r²SCAN run on ordered InP0.2As0.8 (space group R3m) (remark: doubtful: the gap is so narrow that the bands may be inverted) finished: electron effective mass = 0.02 electron masses
LDA run on CaTaNb2O6 (space group Cm), on the lattice of BaTaNb2O6 (remark: doubtful) finished: density of states within about 0.2 eV of the Fermi level = 0.317 states/eV per atom
HSE06@PBE run on TlSbO2 (space group P4mm) finished: calculated band gap = 1.72 eV
PBEsol run on Al2B3N4Sb (space group Cm) finished: density of states within about 0.2 eV of the Fermi level = 0.136 states/eV per atom
SevenNet-0 (machine-learned potential) run on TiScAl2O6 (titanium scandium aluminum oxide) (space group R3) finished: formation energy = -3.06 eV per atom
PBE run on Cu4O3 (copper oxide) (space group I4_1/amd), ε_biax = -4.5% in the (001) plane finished: volume = 11.9 Å³ per atom; vs measured: unstrained Cu4O3 (I41/amd): volume = 12.09 Å³/atom (diffraction)
HSE06@PBE run on ZrWO5 (zirconium tungsten oxide) (space group Pmm2), at a pressure of 10 GPa finished: calculated band gap = 2.53 eV
PBEsol run on NiCu3Al3 intermetallic (space group Cm), -2.25% strain along [010], no Poisson relaxation finished: mean distance to the nearest neighbour = 2.460 Å, shortest distance from Ni to its first shell of neighbours = 2.443 Å, longest distance from Ni to its first shell of neighbours = 3.029 Å
GLLB-SC run on SnZn2S3 (tin zinc sulfide) (space group P3m1) finished: calculated smallest direct gap = 1.735 eV
PBE+U run on Sr2CoVO6 (strontium cobalt vanadium oxide) (space group Cm) finished: magnetic moment = 0.40 μB per atom
r²SCAN run on TiFe intermetallic (space group Pm-3m) finished: volume = 12.7 Å³ per atom; vs measured: volume = 13.18 Å³/atom (diffraction)
LAK run on ordered Sn0.5Ge0.25Si0.25 (space group P3m1), at a pressure of 4.5 GPa finished: volume = 27.4 Å³ per atom
PBEsol run on SnRuAs2 (tin ruthenium arsenide) (space group R3m), at a pressure of 0.5 GPa finished: lattice constant a = 4.024 Å, density = 6.531 g/cm³, mean distance to the nearest neighbour = 2.429 Å, shortest distance from As to its first shell of neighbours = 2.355 Å, longest distance from As to its first shell of neighbours = 2.649 Å, change in volume = -0.641 %
MACE-MPA-0 (machine-learned potential) run on ordered ScGa0.5Al0.5Se3 (space group R3) finished: elastic constant C44 = 22.95 GPa, Poisson's ratio (Hill average) = 0.263, longitudinal speed of sound in a polycrystal = 4.223 km/s, transverse speed of sound in a polycrystal = 2.395 km/s, elastic Debye temperature = 276.2 K
HSE06@PBE run on Li2TaNbO6 (space group Amm2), +3% biaxial strain in the (100) plane finished: calculated smallest direct gap = 5.475 eV
optB88-vdW run on ordered W0.5Mo0.5S1.5Se0.5 (space group P3m1), ε_biax = +1% in the (0001) plane finished: hole mass (harmonic mean over directions) = 0.741 m_e, energy relative to the unstrained cell = 3.086 meV/atom, mean in-plane stress, positive in tension = 2.559 GPa